Calculated properties

mitrofanovite Pt3Te4 (No. 166), platinum-site iron (next to 3 Pt and 3 Te), 1 out of 12; DFT (r2SCAN); unit cell dimension a 4.005 Å; c 37.09 Å; average bond length at the dopant site (6 nearest neighbors) 2.636 Å; volume change per atom 0.206 %
InGaO3 II; hybrid DFT (HSE06); unit cell dimension a 3.320 Å; c 12.06 Å; vs measured: a = 3.31, c = 12.039 Å (database record of J. Inorg. Nucl. Chem. 30)
Ca3SiO (Imma), C substituting for O, 1 in 6; DFT (r2SCAN); unit cell dimension a 6.719 Å; b lattice parameter 9.450 Å; c 6.688 Å; average bond length at the dopant site (6 nearest neighbors) 2.401 Å; volume change per atom 2.350 %
tetragonal ScZnGa5 (No. 123); DFT (r2SCAN); unit cell dimension a 4.351 Å; c 6.522 Å
monoclinic CaLaAgTe3 (No. 11); DFT-PBEsol; unit cell dimension a 8.848 Å; b lattice parameter 4.327 Å; c 9.686 Å; volumetric mass density 6.142 g/cm³; ⟨d_NN⟩ 2.974 Å; angle β between the conventional lattice vectors a and c 102.5 °
hexagonal Hf2Co12P7 (No. 174); DFT (r2SCAN); unit cell dimension a 8.828 Å; c 3.526 Å
trigonal HfZrN (No. 156); DFT (r2SCAN); unit cell dimension a 3.256 Å; c 5.214 Å; volumetric mass density 9.844 g/cm³; ⟨d_NN⟩ 2.263 Å; shortest interatomic distance 2.248 Å
trigonal HgZnTe2 (No. 156), tellurium-site antimony (next to 4 Hg), 1 out of 16; DFT (r2SCAN); unit cell dimension a 4.447 Å; c 14.86 Å; average bond length at the dopant site (4 nearest neighbors) 2.710 Å; volume change per atom -0.567 %
tetragonal NaBaNb2O6 (No. 123), barium-site strontium, x_Sr = 16.7%; DFT (r2SCAN); unit cell dimension a 5.687 Å; c 4.029 Å; average bond length at the dopant site (12 nearest neighbors) 2.805 Å; volume change per atom -0.420 %
InGaSSe, free-standing 2D crystal; DFT (r2SCAN); unit cell dimension a 3.813 Å; thickness between the outermost atoms 4.978 Å
monoclinic MgZn7Se2Te6 (No. 8), zinc-site boron (site 6 of 7), 1 out of 14; DFT (r2SCAN); unit cell dimension a 14.06 Å; b lattice parameter 4.284 Å; c 14.61 Å; average bond length at the dopant site (4 nearest neighbors) 2.279 Å; volume change per atom -1.921 %
triclinic Cd3Zn3S5Se (No. 1); DFT (r2SCAN); unit cell dimension a 3.991 Å; b lattice parameter 6.644 Å; c 10.56 Å
orthorhombic TiClI2 (No. 40), titanium-site zirconium, 1 out of 8; r2SCAN+rVV10 (remark: doubtful: the cells may differ in a second way, such as a distortion that only some of them made, so their differences needn't come from the stated change); unit cell dimension a 6.346 Å; b lattice parameter 7.064 Å; c 11.99 Å; volume change per atom 0.953 %
orthorhombic Zr4C3O (No. 65), oxygen-site phosphorus, 1 out of 4; DFT (r2SCAN); unit cell dimension a 6.719 Å; b lattice parameter 9.452 Å; c 3.333 Å; average bond length at the dopant site (6 nearest neighbors) 2.479 Å; volume change per atom 3.099 %
BeAg2SnS4 (I-42m); DFT (r2SCAN); unit cell dimension a 5.253 Å; c 12.26 Å
tetragonal Ir2Ni4GaSi (No. 115), silicon-site indium, 1 out of 4; DFT (r2SCAN); unit cell dimension a 3.808 Å; c 6.788 Å; average bond length at the dopant site (12 nearest neighbors) 2.642 Å; volume change per atom 2.231 %